Calculated properties

When TiSnS3 (titanium tin sulfide) (Pnma, no. 62) is calculated with evGW0, the computed bandgap is 1.11 eV. When Li2BaS2 (lithium barium sulfide) (P-3m1, no. 164) is calculated with r2SCAN meta-GGA, the enthalpy of formation is -1.82 eV/atom. We ran r2SCAN meta-GGA on a (001) slab of ZrFe2Si2 (zirconium iron silicide) (I4/mmm, no. 139) (remark: on the Zr side of (001), next to Zr) and found that its kinetic barrier to dissociation of surface-bound CH4 with the r2SCAN meta-GGA is 1.07 eV, its r2SCAN E_act for surface dissociation of CH4 (gas-phase initial state) is 0.87 eV, its dissociative chemisorption energy of CH4 with fragments on neighbouring sites at the r²SCAN level is -0.01 eV and its ETS for CH4 dissociation in r2SCAN is 0.87 eV. We ran r2SCAN+rVV10 on Cu16Cd8HfSn7Te32 (I-42m, no. 121) and found that its net magnetic moment μ is 0.00 Bohr magnetons per atom. When HfZrSb (hafnium zirconium antimonide) (Cmce, no. 64) (NM calculation) is calculated with r2SCAN meta-GGA, the average volume per atom is 22.3 Å3/atom. When YCuW2O8 (P2/c) is calculated with HSEsol, the average volume per atom is 12.0 Å3/atom. In the lab, it shows a volume of 12.21 Å³/atom (diffraction). When the Ta-Fe-Al compound Ta2FeAl3 (P63/mmc, no. 194) (pair: Al Fe) is calculated with PET-OMATPES, in a cluster expansion on structures that the potential relaxed and DFT didn't, the chemical ordering energy from a cluster expansion fitted to a machine-learning potential is 4 meV atom⁻¹. We ran r2SCAN meta-GGA on a N interstitial (N(i)) in MnFeSi2 (manganese iron silicide) (P21, no. 4) and found that its N–host binding energy for a single guest atom is -1.76 eV, its excess volume of the cell with one added N atom over the pristine cell is 9.5 Å³ and its Δμ_tot of the cell upon incorporation of a single N atom is -1.5 μ_B.